Simulation summary

rhombohedral aluminum carbide, (10-10) in-plane biaxial strain of -2% by DFT-PBEsol → volume 11.2 Å³ per atom; vs experiment: unstrained Al4C3 (R-3m): volume 11.42 Å³/atom (diffraction)
AgHfPtZn (space group I-4m2), at the lattice parameters of HfRhPtZn by DFT (LDA) → density of states within about 0.2 eV of the Fermi level 0.532 states/eV per atom, mean Fermi velocity 3.743 10⁵ m/s
Mo3Ti5 (space group Pmm2) by r2SCAN+SOC → density of states within about 0.2 eV of the Fermi level 1.391 states/eV per atom
ordered In0.125Ga0.875As (space group R3m) by SOGGA (remark: doubtful: the gap is so narrow that the bands may be crossed or inverted) → theoretical band gap 0.02 eV